formula; space group; case; theory; remark; result; experiment
V3Co; Pm-3n; -; r2SCAN meta-GGA; -; "electron-phonon mass enhancement parameter λ 0.258; electronic mean free path at T = 300 K 6.570 nm"; -
hexagonal BaLiSb; P6₃/mmc; -; DFT (PBEsol); -; lowest optical-branch frequency at the BZ center (negative for an imaginary mode) 65.37 cm^-1; -
PdPtAgS3; C2/m; -; DFT-LDA; doubtful: it includes the strain energy of another functional's geometry; alloy formation enthalpy from the P3̄m1 parent compounds Pd₂AgS₃ and Pt₂AgS₃ -1.870 meV per atom; -
tetragonal Al₅TiRh₄; P4/mmm; -; PET-OMat-S (machine-learned potential); -; ΔHf -0.9 eV atom⁻¹; -
tetragonal PtCaSiN; P4/nmm; -; r2SCAN meta-GGA; -; V/N 16 Å³/atom; -
trigonal Ga₂InN₃; P3m1; on the lattice of InAl2N3; DFT (PBEsol); without LO-TO splitting; highest optical phonon frequency at Γ 758 cm^-1; -
tetragonal LiVZr; P4/nmm; at 2.5 GPa; HSE06 hybrid DFT; -; D(E) averaged from about 0.2 eV below to about 0.2 eV above EF 0.591 states/eV per atom; -
stannite-type CdCu₂GeTe₄; -; +1.6% uniaxial strain along [001]; r2SCAN meta-GGA; -; "E_strained − E_unstrained 0.874 meV per atom; uniaxial stress σ (positive in tension) 0.621 GPa"; -
monoclinic SnAg₃F₇; Cm; -; r2SCAN meta-GGA; -; calculated smallest direct gap 1.385 eV; -
orthorhombic NbSi; Pnma; -; LDA (VWN); -; D(E) averaged from about 0.2 eV below to about 0.2 eV above EF 0.574 states/eV per atom; -
CsK2Ag3Sb2; R-3m; on the lattice of RbK2Ag3Sb2; DD-RSH-CAM; -; calculated bandgap 1.8 eV; -
orthorhombic TeSeO₄; C222₁; -; AM05; -; "relative permittivity εr (electronic contribution, averaged over directions) 5.293; isotropically averaged refractive index n(λ → ∞) 2.301"; -
hexagonal AlHfNi₆; P6̄m2; -; MACE-MPA-0 (machine-learned potential); -; bulk elastic modulus 167 GPa; -
cubic Pd₃V; Pm3̄m; +1.5% uniaxial strain along [111]; HSE06 hybrid DFT; "not the ground state; doubtful"; V/N 15 Å³/atom; unstrained Pd3V (I4/mmm): volume = 14.34 Å³/atom (diffraction)
monoclinic Sn₃Tl₇; C2/m; -; r2SCAN meta-GGA; -; D(E) averaged from about 0.2 eV below to about 0.2 eV above EF 0.410 states/eV per atom; -
tetragonal LaPO₄; I4₁/a; -; HSE06 hybrid DFT; -; ΔHf -3.1 eV atom⁻¹; LaPO4 (P21/c): formation enthalpy = -1994 kJ/mol, or -3.445 eV/atom (powder, 298 K, oxide melt solution calorimetry)
Nb3MoW2Ru3Ni3; P-1; -; HSE06 hybrid DFT; -; V/N 14 Å³/atom; -
cubic SnAg₇; Fm3̄m; +1% biaxial strain in the (111) plane; r2SCAN+SOC; -; "D(E) averaged from about 0.2 eV below to about 0.2 eV above EF 0.246 states/eV per atom; E_strained − E_unstrained 1.911 meV per atom; average in-plane normal stress (+ tensile, − compressive) 1.660 GPa"; -
PbMg2SeTe2; Cm; -; DFT (PBEsol); -; hole effective mass (harmonic mean over directions) 0.606 m₀; -
CoCuAl4; R-3m; -; DFT-LDA; -; D(E) averaged from about 0.2 eV below to about 0.2 eV above EF 0.472 states/eV per atom; -
monoclinic Cd₃PbS₄; Cm; -; HSE06 hybrid DFT; -; calculated bandgap 2.0 eV; -
orthorhombic Al₂PAsO₈; Cmmm; on the lattice of Al2PSbO8; r2SCAN+D3(BJ); without LO-TO splitting; highest optical phonon frequency at Γ 824 cm^-1; -
YRh4CuGa2; P4/mmm; -; HISS+SOC; -; calculated bandgap 0.0 eV; -
SrTiF5; C2/c; -; HSE06 hybrid DFT; -; calculated bandgap 3.3 eV; -